1. triclinic Ba2LaRuO6 (P-1), Br replacing O (Br_O) (site 3 of 3), 1/18 substitution: DFT (r2SCAN) (remark: not the ground state) substitution energy 2.79 eV
2. ZnMoO4 (P2/c), (001) surface, 4.9 Å film: DFT (PBEsol) electron affinity 4.60 eV
3. RaF$_2$ (radium fluoride) (Fm$\bar{3}$m, cubic), (1 1 0) surface, film thickness 11.2 Å: DFT (r2SCAN) ionization potential 6.47 eV
4. Hf$_2$SSe$_3$ (Pmn2$_1$, orthorhombic), two-dimensional structure, 3-layer: rVV10 (remark: doubtful) ionization potential 5.64 eV
5. ferroelectric alpha-potassium tetrabromozincate, neutral Br vacancy defect (site 4 of 4), cell size N$_{atoms}$ = 28: DFT (r2SCAN) mean outward shift of the defect site's first shell of neighbours -0.294 Å, largest shift of a host atom 0.314 Å
6. Mg3ScRu2Ir2Zn4 (Cm): SOGGA (remark: doubtful: it includes the strain energy of another functional's geometry) energy of formation -0.20 eV per atom
7. ZrSiTe (zirconium silicon telluride) (P4/nmm, tetragonal): SevenNet-l3i5+D3(BJ) (machine-learned potential) (remark: doubtful: it relaxed to a cell whose proportions differ from the given one's by over 8%) volume 20.3 Å³ per atom [observed: volume = 21.58 Å³/atom (diffraction)]
8. Ag2BeSnTe4 (I-4): hybrid DFT (HSE06) calculated band gap 1.19 eV